When Au₂AsPO₈ in C2 is calculated with r²SCAN, the bulk modulus is 31 GPa.

We ran vdW-DF-C09 on the TaMo₁₀(100) surface in C2/m (5.6-Å-thick slab) (remark: doubtful: it includes the strain energy of another functional's geometry) and found that its surface energy is 3.93 J/m².

We ran HSE06 on La₂Pt₄Al₃Si in P4̄m2 and found that its density of states within about 0.4 eV of the Fermi level is 0.479 states/eV per atom.

When zinc tantalate (ZnTa₂O₆) in Imm2 is calculated with HSE06, the lattice constant a is 5.616 Å, the lattice constant b is 7.486 Å, the lattice constant c is 5.162 Å, the density is 8.008 g/cm³, the mean distance to the nearest neighbour is 1.937 Å and the shortest distance between two atoms is 1.915 Å.

We ran BEEF-vdW on the (100) surface of Ba2Cu2Cd2S5 in C2/m (13.2 Å film) and found that its ionization potential is 3.98 eV.

When Sr3Cu2O7 in I4/mmm is calculated with r²SCAN, the lattice constant a is 3.853 Å and the lattice constant c is 19.79 Å.

When the SrSn₂Te₃(112̄0) surface in P3̄m1 (11.3-Å-thick slab) is calculated with revTPSS, the ionization potential is 4.05 eV.

When Pd4Ni2Si5Ge3 in Cm is calculated with HSE12s (remark: doubtful: it includes the strain energy of another functional's geometry), the energy of mixing from Pd2NiGe4 and Pd2NiSi4 in the R-3m structure is 7.713 meV/atom.

When a neutral iodine monovacancy (site 1 of 3) in Na₄LiI₅ in Immm (50-site supercell) is calculated with PBEsol, the net spin moment of the cell is 1 μB and the largest spin moment on one atom is 0.040 μB.

We ran r²SCAN on the neutral fluorine interstitial in Rb₄MoS₄ in P4̄3m (supercell size: 36 atoms, reference: pure elements) and found that its defect formation energy is -4.39 eV.

We ran r2SCAN+rVV10 on TiNi₂Cu in Pmmn and found that its energy of formation is -0.33 eV per atom.

When the TiNb₂As(110) surface in I4̄ (14.4-Å-thick slab) is calculated with HSE06, the work function is 3.43 eV.

When Sn substituting for I (site 3 of 4) in BaPdI4O12 in P1 (25% Sn) is calculated with LDA, the theoretical widest gap near the Fermi level is 1.395 eV and the theoretical gap between filled and empty levels is 0.133 eV. Experimentally, undoped BaPdI4O12 (P1) has a band gap of 1.97 eV (UV-vis diffuse reflectance).

When the LaRu₂Ge₂(100) surface in I4/mmm (4.3-Å-thick slab) is calculated with TM, the work function is 4.16 eV.

When the Ti₃MoGa₂(100) surface in Cmmm (8.5-Å-thick slab) is calculated with SevenNet-0 (machine-learned potential), the surface energy is 1.76 J/m².

We ran PBEsol on a neutral nickel-on-yttrium antisite in Y₂Ni₃ZnGa₄ in P4̄m2 (supercell size: 30 atoms, reference: pure elements) and found that its defect formation energy is 3.85 eV.

When the IrPtTe₆(101̄0) surface in R3̄ (9.4-Å-thick slab) is calculated with HSE06, the density of states within about 0.2 eV of the Fermi level is 0.327 states/eV per atom.

We ran BEEF-vdW on Mg5Y3 in Cmmm and found that its density of states within about 0.4 eV of the Fermi level is 0.847 states/eV per atom.

We ran PET-OMat-S (machine-learned potential) on Ti₄TaCo₅ in P4/mmm and found that its lowest optical phonon at the zone centre (negative if imaginary) is 57.87 cm⁻¹.

When Ba₂TaNbO₆ in Fm3̄m is calculated with LDA, the reflectance at 589 nm is 5.341 %, the refractive index at 589 nm is 0.986, the extinction coefficient at 589 nm is 0.471, the refractive index at 193 nm is 1.789 and the extinction coefficient at 193 nm is 1.467.

When the (100) surface of CdSnZn2Te4 in C2/m (20.5 Å film) is calculated with PBEsol, the work function is 4.46 eV.

When the (100) surface of BaAg2Zn2 in I4/mmm (7.1 Å film) is calculated with WC, the theoretical band gap is 0.00 eV.

When a neutral gold monovacancy (12-fold site) in Au₃Al₂ in R3̄m (35-site supercell) is calculated with PBEsol, the density of states within about 0.4 eV of the Fermi level is 0.324 states/eV per atom.

We ran PBEsol on gallium-site lead in Mg₁₄InGa in P4/mmm (1/4 substitution) and found that its substitution energy is -0.03 eV.